Computed values

## NaSb (space group P21/c)
LDA results
lattice parameter a: 6.605 Å
lattice constant b: 6.209 Å
unit-cell parameter c: 12.152 Å
β angle: 117.47 degrees
lab value: a = 6.8, b = 6.34, c = 12.48 Å (experimental cell quoted from Crystal Structures 1, on the paper's own axes)

## Magnéli phase O9V5
revTPSS results
ΔEf: -2.4 eV/atom
lab value: formation enthalpy = -3380.4 kJ/mol (298 K)

## BaV2O5(SeO3) (space group Pnma)
RPBE results
remark: it relaxed far from the starting structure
ΔEf: -2.0 eV/atom

## OsTe2 (space group Pa-3)
PBE results
lattice parameter a: 6.469 Å
lab value: a = 6.37 Å (C2 (pyrite type))

## K2NiF4-type distrontium ruthenate
vdW-DF2 results
bulk modulus: 122 GPa

## D022 TiAl3 (space group I4/mmm)
PBEsol results
ΔEf: -0.4 eV/atom
lab value: formation enthalpy = -148 kJ/mol, or -0.383 eV per atom (at 298 K, by direct reaction calorimetry)

## rock-salt magnesium sulfide (space group Fm-3m, cubic)
r2SCAN-L results
remark: without LO-TO splitting
highest Γ-point phonon frequency: 241 1/cm
lab value: highest zone-centre phonon = 240 cm⁻¹ (infrared spectroscopy)

## rutile iridium oxide
SCAN results
site-resolved spin magnetic moment of Ir: 0.23 μ_B

## delta-molybdenum mononitride (space group P6_3mc, hexagonal)
r2SCAN0 results
ΔEf: -0.5 eV/atom
lab value: MoN (phase not stated): formation enthalpy = -17 kcal/mol

## cubic strontium fluoride, on the r2SCAN structure
TASK results
calculated Eg^dir: 10.65 eV

## manganosite (manganese(II) oxide), on the r2SCAN+U structure
G₀W₀@r2SCAN+U with spin-orbit coupling results
calculated electronic band gap: 3.1 eV
lab value: band gap = 3.7 eV

## LuCo3 (space group R-3m)
rVV10 results
net spin moment: 0.9 μB per atom